Within DFT (PBEsol), Al [P6/mmm, #191] (remark: without LO-TO splitting) is found to have a highest zone-center phonon of 315 cm-1.

HfZr3Pd2 [P4mm] was studied in HSE06 hybrid DFT (remark: without LO-TO splitting), where its highest zone-center phonon equals 230 cm-1.

ordered WS₁.₂₅Se₀.₇₅ [P3m1, #156] (under an applied pressure of 1.5 GPa) was studied in rVV10 (remark: without LO-TO splitting), where its highest zone-center phonon equals 415 cm-1.

Within r2SCAN meta-GGA, ordered Mg₀.₅Hg₀.₅SnP₂ [I4̄, #82] (+1.6% [001] uniaxial strain) (remark: without LO-TO splitting) is found to have a highest zone-center phonon of 364 cm-1.

Within r2SCAN meta-GGA, Br₂ClIn₂Rb [I4/mmm, #139] (constrained to the KIn₂ClBr₂ lattice) (remark: without LO-TO splitting) is found to have a highest zone-center phonon of 130 cm-1.

Within r2SCAN meta-GGA, BCLa₂Rh₆ [Fm3̄m, #225] (remark: without LO-TO splitting) is found to have a highest zone-center phonon of 564 cm-1.

Within PET-OMAD-S (machine-learned potential), Nb₂O₇Sr₂ [C2/m, #12] (remark: without LO-TO splitting) is found to have a highest zone-center phonon of 842 cm-1. Experiment gives Nb2O7Sr2 (Cmc21) a highest zone-centre phonon of 864.9 cm⁻¹ (300 K, Raman scattering).

MoP₂ [Cmc2₁, #36] (uniaxial strain ∥ [100]: -1.5%, transverse dimensions constant) was studied in DFT (PBEsol) (remark: without LO-TO splitting), where its highest zone-center phonon equals 535 cm-1.

Within r2SCAN meta-GGA, Au₂CaSrZn [Imm2, #44] (-1% [001] uniaxial strain) (remark: without LO-TO splitting) is found to have a highest zone-center phonon of 167 cm-1.

H₂Hf₂Pt [I4/mmm, #139] was studied in DFT (PBEsol) (remark: without LO-TO splitting), where its highest zone-center phonon equals 1177 cm-1.

β-HgS [F4̄3m, #216] (-1% [001] uniaxial strain) was studied in optPBE-vdW (remark: without LO-TO splitting), where its highest zone-center phonon equals 152 cm-1. In experiments on HgS (F-43m), the highest zone-centre phonon is 177 cm⁻¹ (film, optical spectra).

Ni₂Pt₇ [P3̄1m, #162] (under biaxial strain of +2.4% in the (112̄0) plane, other dimensions fixed) was studied in MEAM (force field) (remark: without LO-TO splitting), where its highest zone-center phonon equals 168 cm-1.